As measured, Bi2Se3 (R-3m) has a formation enthalpy of -139.6 kJ/mol (powder, 298 K, EMF of concentration cells).
Task: estimate the rev-vdW-DF2 result for monoclinic Bi2Se3 (bismuth selenide) (space group C2/c).
Answer: heat of formation -0.32 eV per atom

Task: estimate the DFT (r2SCAN) result for orthorhombic BaBeHF3 (space group Pnma).
Answer: heat of formation -3.07 eV per atom

Q: What does DFT (r2SCAN) give for tetragonal SrCu9Al4 intermetallic (space group I4/mcm) (slab: large)?
A: The Ead of H using r²SCAN is -0.44 eV.

Experimentally, SiSe2 (Ibam) has a volume of 28.25 Å³/atom (diffraction).
Task: estimate the HSE06+D3 result for monoclinic SiSe2 (silicon diselenide) (space group C2/c).
Answer: mean atomic volume 25.5 Å3/atom

Q: What does DFT (r2SCAN) give for hexagonal FeNi5Ge3 (iron nickel germanide) (space group P6_3/mcm)?
A: The bulk modulus B is 179 GPa.

Q: What does r²SCAN+rVV10 give for trigonal TlAlW2O8 (thallium aluminum tungsten oxide) (space group P-3m1)?
A: The mean atomic volume is 16.1 Å3/atom.

Q: What does DFT (r2SCAN) give for rhombohedral NiHg3Pb intermetallic (space group R-3m)?
A: The bulk modulus B is 60 GPa.

Q: What does DFT (r2SCAN) give for hexagonal LaPt intermetallic (space group P6_3/mmc) (remark: another defect is cheaper)?
A: The formation energy of the most stable exchange antisite pair is 5.45 eV.

Task: estimate the r²SCAN+rVV10 result for the hexagonal Ca3Te2Se(10-10) surface (space group P6_3/mmc).
Answer: E_vac − E_VBM 5.19 eV

Task: estimate the hybrid DFT (HSE06) result for orthorhombic Sm2TiO5 (samarium titanium oxide) (space group Pnma) (remark: without LO-TO splitting).
Answer: maximum zone-center phonon frequency (no LO-TO splitting) 871 cm-1

Task: estimate the hybrid DFT (HSE06) result for triclinic La5Y3O12 (lanthanum yttrium oxide) (space group P1).
Answer: net magnetization 0.00 μ_B/atom

Task: estimate the r²SCAN+rVV10 result for Cd2BeTe2I2 (space group C2).
Answer: bulk modulus B 26 GPa